Computed values

At the PBEsol level, monoclinic Ag4CuInSn2 (space group #6) (-3% (010) biaxial strain, out-of-plane dimension fixed) shows an electronic DOS in a window of about ±0.2 eV centered on the Fermi energy of 0.302 states/eV per atom and an average in-plane stress (σxx + σyy)/2 (tensile > 0) of -5.911 GPa. At the SCAN level, HfTi3O8 (space group P2) (remark: doubtful: it includes the strain energy of another functional's geometry) shows a formation energy per atom of -3.51 eV atom⁻¹. According to SevenNet-0 (machine-learned potential), monoclinic ordered Si2.5Ge0.5P4 (space group #6) (biaxially strained by -3% in the (010) plane) has a cell volume per atom of 20.4 Å³ per atom. According to MACE-MPA-0 (machine-learned potential), monoclinic ordered Sn0.75Ge0.25O2 (space group #10) has a B0 of 183 GPa. According to HSE06@PBE, tetragonal ordered AgI0.5Br0.5 (space group #129) has a calculated energy band gap of 1.82 eV. At the RPBE+D3 level, orthorhombic GeO8Si2Sn (space group #65) (+1.6% (001) biaxial strain, out-of-plane dimension fixed) shows a harmonic mean of the directional hole effective masses of 1.464 mₑ. At the PBEsol level, trigonal CdHgSeTe (space group #156) shows a formation energy per atom of -0.28 eV atom⁻¹. According to LDA (VWN), rhombohedral HgSbSe2 (space group #166) has an electronic DOS in a window of about ±0.2 eV centered on the Fermi energy of 0.519 states/eV per atom and a ⟨vF⟩ of 6.643 10⁵ m/s. At the PBE level, a sheet of FeI2 (+1.2% biaxial strain in its plane) shows an E_vac − EF of 5.04 eV. At the PBE+D3(BJ) level, monoclinic palladous bromide (space group #15) (shear strain of +3.6% between the [001] and [010] directions) (remark: doubtful) shows a static relative permittivity of 7.4. According to PW91, monoclinic CdMgO4Zn2 (space group #8) (-1.5% uniaxial deformation along [010]) has a calculated smallest direct gap of 0.893 eV. At the revPBE+D3(BJ) level, monoclinic Bi4SSeTe4 (space group #12) (remark: doubtful: it includes the strain energy of another functional's geometry) shows a formation energy per atom of -0.33 eV atom⁻¹. According to LDA, orthorhombic NbTi (space group #65) has a density of states at the Fermi energy of 1.627 states/eV per atom and a ⟨vF⟩ of 3.793 10⁵ m/s. At the PBE level, KInTe2 (space group I4/mcm) shows a cell volume per atom of 36.1 Å³ per atom. Experimentally, it has a volume of 33.78 Å³/atom (296 K, diffraction). At the MACE-MPA-0 (machine-learned potential) level, K2OsCl4Br2 (space group Imm2) (at 0.5 GPa) shows a cell volume per atom of 28.8 Å³ per atom. According to HSEsol, tetragonal HfO4Sn (space group #115) has a calculated energy band gap of 3.00 eV. At the r2SCAN level, orthorhombic AlN3ScY (space group #44) (+2.4% uniaxial deformation along [001]) shows a calculated smallest direct gap of 1.446 eV. At the PBE level, Dy2O2Te (space group I4/mmm) (+0.75% biaxial strain in the (001) plane) shows an out-of-plane strain normal to (001) of -0.530 %. At the PBEsol level, RbCeOSe (space group Pmm2) (+1.2% biaxial strain in the (001) plane) shows a cell volume per atom of 30.6 Å³ per atom. According to PBE, MnZnTe2 (space group R-3m) has an electronic DOS in a window of about ±0.2 eV centered on the Fermi energy of 0.484 states/eV per atom, a ⟨vF⟩ of 4.588 10⁵ m/s, a spin polarization P close to the Fermi level of 14.57 %, a Hill shear modulus of 21.12 GPa, a VRH Young's modulus of 55.50 GPa and an elastic stiffness coefficient c11 of 77.34 GPa. According to PBEsol, orthorhombic AlAs6Ga5 (space group #25) has an a-axis lattice constant of 4.008 Å, a cell length b of 12.02 Å, a unit cell dimension c of 5.665 Å, a ρ_calc of 5.019 g/cm^3 and a mean nearest-neighbour distance of 2.452 Å. According to r²SCAN+D3(BJ), monoclinic Nb2S7SeW2 (space group #6) has a mean distance d_avg of the 6 nearest atoms from the Nb site of 2.473 Å. According to LDA, a 2D slab of lead monoselenide (-1% in-plane biaxial strain) has a harmonic mean of the directional hole effective masses of 0.088 mₑ, an energy difference ΔE with respect to the unstrained lattice of 2.663 meV/atom and an average in-plane stress (tensile positive) of -0.974 N/m. According to PET-MAD-S 1.6 (machine-learned potential), cubic AuScZn2 (space group #225) has a lowest optical phonon frequency at Γ (imaginary shown as negative) of 114.2 cm⁻¹. According to PBEsol, SnSi3O8 (space group C2) (-1.5% uniaxial strain along [010]) has an electron band mass of 0.74 mₑ. At the PBEsol+D3 level, CuInSe2 (space group P-4m2) (+1% biaxial strain in the (001) plane) shows a lowest optical phonon frequency at Γ (imaginary shown as negative) of 49.85 cm⁻¹. According to PBE, HgBe2STe2 (space group P3m1) (remark: without LO-TO splitting) has a top zone-centre optical mode of 571 cm⁻¹. At the PBEsol level, rhombohedral ordered Mg0.4Zn0.6O (space group #160) (-2.25% (11-20) biaxial strain, out-of-plane dimension fixed) shows an electron band mass of 0.23 mₑ. At the r2SCAN level, tetragonal Bi2O6ScTi (space group #87) (remark: doubtful: a missing or small moment may come from starting with too little spin, or none) shows a density of states at the Fermi energy of 0.333 states/eV per atom. According to PET-OMAD-S (machine-learned potential), hexagonal ordered Hf0.5Zr0.5N (space group #187) (-2.25% uniaxial deformation along [1-100]) has an energy difference ΔE with respect to the unstrained lattice of 7.265 meV/atom and a uniaxial normal stress (compression negative) of -8.922 GPa. At the Stillinger-Weber (force field) level, trigonal ordered Cd0.8Hg0.2Te (space group #156) shows a B0 of 43 GPa. At the PBE+D3(BJ) level, Sn2SSe3 (space group P3m1) (+2% biaxial strain in the (0001) plane, other dimensions held) shows a mean nearest-neighbour distance of 2.710 Å, a minimum distance from Sn to its nearest neighbors of 2.652 Å and a d_max from Sn to its first coordination shell of 2.744 Å.